Simulation summary

1. CuPd2Sn in P4/mmm, No. 123, at p = 6 GPa: r²SCAN average volume per atom 14.8 Å3/atom
2. TaB in Cmcm, +1% biaxial strain in the (001) plane: CHGNet 0.3.0 (machine-learned potential) average volume per atom 11.4 Å3/atom [observed: unstrained TaB (Cmcm): volume 11.21 Å³/atom (diffraction)]
3. Sc2AsTe in R-3m, +1% uniaxial strain along [11-20]: HSE average volume per atom 22.8 Å3/atom
4. CSi7 in P-4m2, +1.5% uniaxial strain along [110]: r²SCAN average volume per atom 17.5 Å3/atom